Simulation summary

We ran HSE06 on Ba4CaTe5 in I4/mmm and found that its enthalpy of formation is -2.0 eV per atom.
We ran PBEsol+DMFT on tetragonal Sn3Fe2Si in I4mm and found that its maximum PM-phase persistent d-shell moment is 0.947 Bohr magnetons, its largest instantaneous d-shell magnetic moment is 1.921 Bohr magnetons and its quasiparticle mass renormalization is 2.422.
When Mg2ScPd3 in P4/mmm is calculated with PET-OMAD-S (machine-learned potential), the B0 is 100 GPa.
When tetragonal In2Au3AgY2 in P-4m2 is calculated with PET-MAD-S 1.6 (machine-learned potential), the modulus of rigidity (Hill average) is 16.92 GPa, the E_VRH is 47.34 GPa, the Γ-point frequency of the computational cell's topmost phonon branch is 160.7 1/cm, the mixing enthalpy with respect to Fm-3m YAg2In and Fm-3m YAu2In is -4.971 meV per atom, the VRH Poisson's ratio is 0.399 and the longitudinal sound velocity vl (polycrystalline) is 3.045 km s⁻¹.
We ran AM05 on orthorhombic Mn3V6Ti2Hf in Immm (remark: doubtful: it includes the strain energy of another functional's geometry) and found that its mixing enthalpy with respect to Immm TiV2Mn and Immm HfV2Mn is 3.527 meV per atom.
When alpha-quartz germanium(IV) oxide (+3% biaxial strain in the (0001) plane, other dimensions held) is calculated with SG4, the ε(0) is 6. In the lab, unstrained GeO2 (phase not stated) shows a static permittivity of 7.44 (in the basal plane, 298 K, infrared).
We ran SOGGA on monoclinic Al2Si2AsP in Cm (remark: doubtful) and found that its electron effective mass is 0.32 m₀.
We ran evGW@r2SCAN on monoclinic calcium dioxide in C2/c (-3% biaxial strain in the (001) plane) and found that its calculated Eg is 7.4 eV.
We ran r2SCAN on cubic perovskite BaNbO3 in Pm-3m (at 15 GPa) (remark: without LO-TO splitting) and found that its ω_max(Γ) is 626 1/cm.
When trigonal Bi2Mn2Eu in P-3m1 is calculated with HSE06 (remark: not the ground state), the volume is 31 Å³/atom.
We ran r2SCAN on NbSe2 in P63/mmc and found that its volume is 26 Å³/atom. Experimentally, it has a volume of 21.44 Å³/atom (diffraction).
We ran PBEsol on rhombohedral Zn2Cd3STe4 in R3m and found that its elastic-constant Debye temperature TD is 190.7 K.
When trigonal Cd2MgSTe2 in P3m1 is calculated with r2SCAN, the lowest q = 0 optical phonon frequency ν_opt (minus sign if imaginary) is 26.62 1/cm.
We ran HSE06 on Ag2InGaSe4 in I-4 and found that its calculated lowest direct bandgap is 1.198 eV. When AgGa0.5In0.5Se2 (alloy, I-42d) is measured, the band gap is 1.4 eV (optical transmission edge).
We ran DD-r2SCANH on monoclinic ZnSn3O4 in Pm and found that its calculated lowest direct bandgap is 2.482 eV.
We ran PBEsol+U on rhombohedral FeMgF6 in R-3 (remark: doubtful: the average over energy may be far from the value at the Fermi level itself, and can even change the other way) and found that its electronic density of states near the Fermi level (within about 0.2 eV) is 0.626 states/eV per atom.